Within HSE06, an ultrathin sheet of NdLaTe6 is found to have a maximum site-projected spin moment of 3.051 μB. Within PBEsol, Ca3MnO4 [C2/m] is found to have a maximum site-projected spin moment of 4.313 μB. Au2CoGeO4 [Pc] was studied in PBE+U, where its maximum site-projected spin moment equals 2.690 μB. Ni3SeO6 [R3] was studied in PBE+U (remark: not the ground state), where its maximum site-projected spin moment equals 1.805 μB. Li3Cr2MnO6 [P-1] was studied in PBE+U, where its maximum site-projected spin moment equals 3.840 μB. Within PBEsol, GdAgPb [P6_3/mmc] is found to have a maximum site-projected spin moment of 7.017 μB. Within PBE, Zr3Cr2Ga6 [Pmmn] is found to have a maximum site-projected spin moment of 0.000 μB. Within r²SCANh, HFeO2 [P-1] (at 4 GPa) is found to have a maximum site-projected spin moment of 4.122 μB. In experiments on HFeO2 (Pnma) at ambient pressure, the ordered moment is 3.64 μB (for Fe, 64.8 K, neutron powder diffraction). Within LDA, VHf2TaO8 [P2/m] is found to have a maximum site-projected spin moment of 1.708 μB. Mn2Ti2Sb2O11 [C2/m] was studied in r2SCAN, where its maximum site-projected spin moment equals 2.820 μB. Fe2Se3O9 [P6_3/m] was studied in r2SCAN, where its maximum site-projected spin moment equals 4.130 μB. CoSnS3 [R3c] (FM) was studied in rSCAN, where its maximum site-projected spin moment equals 1.117 μB. YFe3Ni4O12 [Im-3] was studied in r2SCAN, where its maximum site-projected spin moment equals 3.190 μB. Li2CdMn3O8 [R-3m] was studied in HSE03, where its maximum site-projected spin moment equals 2.705 μB. Mn3Al2VO8 [C2/m] was studied in r2SCAN, where its maximum site-projected spin moment equals 4.420 μB. Within PBE+U, RbBe3FeF9 [P1] is found to have a maximum site-projected spin moment of 3.800 μB. EuHgO2 [P6322] was studied in PBE+U, where its maximum site-projected spin moment equals 6.710 μB. Ca2TiMnO6 [Fm-3m] was studied in PBEsol (remark: not the ground state), where its maximum site-projected spin moment equals 2.282 μB. Within r2SCAN, VSeNbO6 [Ima2] is found to have a maximum site-projected spin moment of 0.850 μB. Ca3Ru2MnO9 [P1] was studied in r2SCAN, where its maximum site-projected spin moment equals 4.170 μB. NaCoO2 [Pmmn] was studied in mBJ, where its maximum site-projected spin moment equals 1.687 μB. BiMnSe3 [C2/m] was studied in LDA, where its maximum site-projected spin moment equals 2.650 μB. Na4FeO3 [Cc] (FM) was studied in mBJ, where its maximum site-projected spin moment equals 3.527 μB. Within RPBE, Li2CuMn3O8 [R-3m] is found to have a maximum site-projected spin moment of 2.720 μB.